HSE06 hybrid DFT run on C12Mg7Na (space group C2/m, no. 12), near configuration (remark: doubtful: the cells may be in different spin or electronic states, so their differences needn't come from the stated change) finished: theoretical widest DOS gap near the Fermi level EF = 1.613 eV
r2SCAN meta-GGA run on tetragonal zircon BiO4V (space group I41/amd, no. 141) finished: theoretical widest DOS gap near the Fermi level EF = 2.845 eV, theoretical electronic gap between occupied and empty levels = 2.845 eV
HSE12 run on C3GaNSi3 (space group Pm, no. 6), substitutional Ge impurity at the C site (site 2 of 3), 1 out of 12 finished: theoretical widest DOS gap near the Fermi level EF = 3.322 eV, theoretical electronic gap between occupied and empty levels = 3.322 eV
HSE06 hybrid DFT run on GeP, As substituting for P in a sheet, 1 in 18 finished: theoretical widest DOS gap near the Fermi level EF = 1.991 eV, theoretical electronic gap between occupied and empty levels = 1.991 eV
HISS run on CaITeTl, free-standing 2D crystal finished: theoretical widest DOS gap near the Fermi level EF = 3.163 eV, theoretical electronic gap between occupied and empty levels = 3.163 eV
DD-RSH-CAM run on Al5As4InP2 (space group P1, no. 1), neutral antisite In on the Al sublattice (site 4 of 5), 24-atom supercell finished: theoretical widest DOS gap near the Fermi level EF = 2.438 eV, theoretical electronic gap between occupied and empty levels = 2.438 eV
DFT (PBEsol) run on S3Se2TeZn6 (space group P3m1, no. 156), neutral interstitial O, 36-atom supercell finished: theoretical widest DOS gap near the Fermi level EF = 0.632 eV, theoretical electronic gap between occupied and empty levels = 0.632 eV
HSE06 hybrid DFT run on Ga4S2SeTe, substitutional As impurity at the Se site in a sheet, 1 out of 4 finished: theoretical widest DOS gap near the Fermi level EF = 1.438 eV, theoretical electronic gap between occupied and empty levels = 0.786 eV, M_tot per cell = 1 Bohr magnetons, largest local magnetic moment (spin contribution) = 0.261 Bohr magnetons
PBEsol+D3(BJ) run on KBrF4 (space group I4/mcm) finished: theoretical widest DOS gap near the Fermi level EF = 2.990 eV, theoretical electronic gap between occupied and empty levels = 2.990 eV
HSE06 hybrid DFT run on SrSnO3 (space group Imma), Y substituting for Sr, 1 in 6 finished: theoretical widest DOS gap near the Fermi level EF = 3.099 eV, theoretical electronic gap between occupied and empty levels = 0.000 eV [experiment: undoped SrSnO3 (perovskite, Pnma): optical gap 4.06 eV]
DFT-LDA run on Cl2O5Sb4 (space group P21/c, no. 14), substitutional F impurity at the Cl site, 1 out of 8 finished: theoretical widest DOS gap near the Fermi level EF = 2.580 eV, theoretical electronic gap between occupied and empty levels = 2.580 eV [experiment: undoped Cl2O5Sb4 (monoclinic, P21/c): band gap 3.37 eV (powder, UV-vis diffuse reflectance)]
HSE06 hybrid DFT run on CrMoO7V (space group P-1, no. 2) finished: theoretical widest DOS gap near the Fermi level EF = 3.485 eV, theoretical electronic gap between occupied and empty levels = 3.485 eV, largest local magnetic moment (spin contribution) = 2.545 Bohr magnetons
MS2 run on Ge3Si (space group Pmc21, no. 26), substitutional Ga impurity at the Ge site (site 3 of 3), 1 out of 24 finished: theoretical widest DOS gap near the Fermi level EF = 0.351 eV, theoretical electronic gap between occupied and empty levels = 0.000 eV
rev-vdW-DF2 run on B4H16LiY (space group P-42m, no. 111), neutral vacancy on the B sublattice, 44-atom supercell finished: theoretical widest DOS gap near the Fermi level EF = 4.097 eV, theoretical electronic gap between occupied and empty levels = 0.654 eV
rVV10 run on FI2KSn (space group P21/m, no. 11), substitutional Te impurity at the I site (5-fold site), 1 out of 12 (remark: doubtful: the moment doesn't fit the electron count, so bands are partly filled on this k-mesh) finished: theoretical widest DOS gap near the Fermi level EF = 1.975 eV, theoretical electronic gap between occupied and empty levels = 0.000 eV
DD-r2SCANH run on In4N5Sc (space group Cm, no. 8) finished: theoretical widest DOS gap near the Fermi level EF = 1.598 eV, theoretical electronic gap between occupied and empty levels = 1.598 eV